First-principles data

- Cu₂CdSnSe₃Te [Cm], -0.5% isotropic strain within the (010) plane: PBEsol (remark: without LO-TO splitting) highest Γ-point phonon frequency 219 cm⁻¹
- TiNb₂CN₂ [P-3m1]: HSE06 volume per atom 10.3 A^3/atom
- MoP₂ [P-6m2]: r2SCAN length of lattice vector a 3.349 Å, c-axis lattice parameter 5.069 Å, calculated density 5.325 g/cm3, mean nearest-neighbour (NN) spacing 2.254 Å, mean interatomic distance between phosphorus and its 4 nearest neighbouring atoms 2.355 Å
- MoB₃ [R-3m], +1.6% isotropic strain within the (0001) plane: LDA (VWN) computed electronic band gap 0.00 eV
- La₄Sn₃Ge [Cm]: r2SCAN calculated density 6.588 g/cm3, mean nearest-neighbour (NN) spacing 3.097 Å, length of lattice vector a 9.616 Å, b-axis lattice constant 8.720 Å, c-axis lattice parameter 6.391 Å, angle β between the conventional lattice vectors a and c 112.2 deg
- Ba₂ZnSeO₆ [Fm-3m]: PET-OMat-S (machine-learned potential) (remark: without LO-TO splitting) highest Γ-point phonon frequency 585 cm⁻¹
- BiPTe₂IBr [Pm]: r²SCAN+D3(BJ) volume per atom 33.4 A^3/atom
- YbMn₂Sb₂ [P-3m1]: AM05+U volume per atom 23.9 A^3/atom; vs measured: volume = 26.35 Å³/atom (diffraction)
- In₃Ga₄P₆As [R3m]: r²SCAN+D3(BJ) volume per atom 22.6 A^3/atom
- SiAsS [P-1], +2.4% uniaxial strain along [100]: HSE06+D3 length of lattice vector a 4.512 Å, b-axis lattice constant 5.816 Å, c-axis lattice parameter 6.309 Å, calculated density 3.090 g/cm3, mean nearest-neighbour (NN) spacing 2.227 Å, minimum first-shell distance around As 2.390 Å
- BaSr2S3 [Immm]: PBEsol me* 0.49 m_0
- NbInPb [Cmcm]: BEEF-vdW volume per atom 22.8 A^3/atom
- SrCuO6I [P312], +0.75% uniaxial strain along [1-100]: AM05 volume per atom 14.1 A^3/atom
- Na5F4Br [I4/m]: HSE06 me* 0.49 m_0
- Hf₂GaSb₃ [P-4m2]: PBEsol E_form -0.52 eV per atom
- Ni₂Cl₅F₃ [Cm]: HSE06 (remark: not the ground state; doubtful) net magnetic moment μ 0.20 μB per atom